First-principles data

FeTeSe (space group Pmn21) by MACE-MPA-0 (machine-learned potential) (remark: without LO-TO splitting) → highest zone-center phonon frequency 242 cm-1
Tl3AsS3 (space group #160), biaxial ε∥ = +1%, (11-20) plane by DFT-PBEsol (remark: without LO-TO splitting) → highest zone-center phonon frequency 343 cm-1; vs experimental value: unstrained Tl3AsS3 (R3m): highest zone-centre phonon = 357 cm⁻¹ (powder, 77 K, infrared absorption)
GeSi2S6 (space group C222) by DFT-PBEsol (remark: without LO-TO splitting) → highest zone-center phonon frequency 562 cm-1
AlH3 (space group #167), biaxial ε∥ = -0.8%, (0001) plane by DFT (LDA) (remark: without LO-TO splitting) → highest zone-center phonon frequency 1896 cm-1
HgCdTe2 (space group #156), +1% axial strain in the [11-20] direction by PET-OMAD-S (machine-learned potential) (remark: without LO-TO splitting) → highest zone-center phonon frequency 142 cm-1
SnSi6C (space group #8) by PET-OMat-S (machine-learned potential) (remark: without LO-TO splitting) → highest zone-center phonon frequency 721 cm-1
AlInCu2O4 (space group #10) by DFT-PBEsol (remark: without LO-TO splitting) → highest zone-center phonon frequency 702 cm-1
SrPbAsI (space group Pmm2) by rev-vdW-DF2 (remark: without LO-TO splitting) → highest zone-center phonon frequency 175 cm-1